Calculated properties

- intermetallic Li3Bi, film with its surfaces parallel to the (0001) planes, about 8 Å thick, with Na for the outermost Li: DFT-PBE electron affinity 1.84 eV
- 4H-SiC (10-10), 5.4 Å film, hydrogen-capped: GLLB-SC computed E_g (direct) 5.023 eV [expt.: bulk SiC (cubic, F-43m): smallest direct gap 6.0 eV (300 K)]
- Hf2ZrTiSi4 (hafnium zirconium titanium silicide) (Pm): DFT (LDA) near-Fermi-level density of states (DOS, window half-width ≈ 0.4 eV) 0.328 states/eV per atom
- cubic BN: DFT-PBE average volume per atom 6.0 Å³/atom [expt.: volume 5.91 Å³/atom (diffraction)]